{"formula": "triclinic GaB4AsP3Sb", "sg": "P1", "xc": "r2SCAN+rVV10+SOC", "average volume per atom [Å^3/atom]": 14.6}
{"formula": "rhombohedral YZr2", "sg": "R-3m", "xc": "HISS+SOC", "average volume per atom [Å^3/atom]": 26.7}
{"formula": "tetragonal SrTiO3", "sg": "I4/mcm", "case": "-1% uniaxial strain along [100]", "xc": "PBEsol", "average volume per atom [Å^3/atom]": 11.7, "experiment": "unstrained SrTiO3 (I4/mcm): volume 11.84 Å³/atom (diffraction)"}
{"formula": "monoclinic In2Al3GaAs4Sb2", "sg": "Cm", "xc": "PBE0+SOC", "average volume per atom [Å^3/atom]": 26.7}
{"formula": "tetragonal BaCuSn3", "sg": "I4mm", "case": "biaxially strained by +0.5% in the (100) plane", "xc": "BEEF-vdW", "average volume per atom [Å^3/atom]": 28.4}
{"formula": "cubic TiNbMoRu", "sg": "F-43m", "xc": "AM05", "average volume per atom [Å^3/atom]": 15.2}
{"formula": "cinnabar-type HgTe", "case": "biaxially strained by +2% in the (11-20) plane", "xc": "HSE06", "average volume per atom [Å^3/atom]": 34.4, "experiment": "unstrained HgTe (F-43m): volume 33.50 Å³/atom (diffraction)"}
{"formula": "ZrC2", "sg": "P6/mmm", "xc": "PET-OMat-S (machine-learned potential)", "average volume per atom [Å^3/atom]": 10.0}
{"formula": "cubic KNaCaSn", "sg": "F-43m", "xc": "PBEsol", "average volume per atom [Å^3/atom]": 29.9}
{"formula": "trigonal ZrNiZnAl", "sg": "P-3m1", "xc": "HSE06", "average volume per atom [Å^3/atom]": 15.6}
{"formula": "triclinic NaHgBiBr3Cl3", "sg": "P1", "xc": "AM05", "average volume per atom [Å^3/atom]": 33.7}
{"formula": "hexagonal LiCaBi", "sg": "P6_3mc", "xc": "LDA", "average volume per atom [Å^3/atom]": 30.2}
{"formula": "tetragonal Sr2AuSb", "sg": "P4/mmm", "xc": "PBEsol", "average volume per atom [Å^3/atom]": 29.2}
{"formula": "GaSb", "sg": "P42/mnm", "xc": "MACE-MPA-0+D3(BJ) (machine-learned potential)", "average volume per atom [Å^3/atom]": 30.6}
{"formula": "cubic LaY3Se4", "sg": "Pm-3m", "xc": "PET-OMAD-S (machine-learned potential)", "average volume per atom [Å^3/atom]": 24.1}
{"formula": "tetragonal Tl2SBr2Cl4", "sg": "I4/mmm", "xc": "LDA", "average volume per atom [Å^3/atom]": 24.2}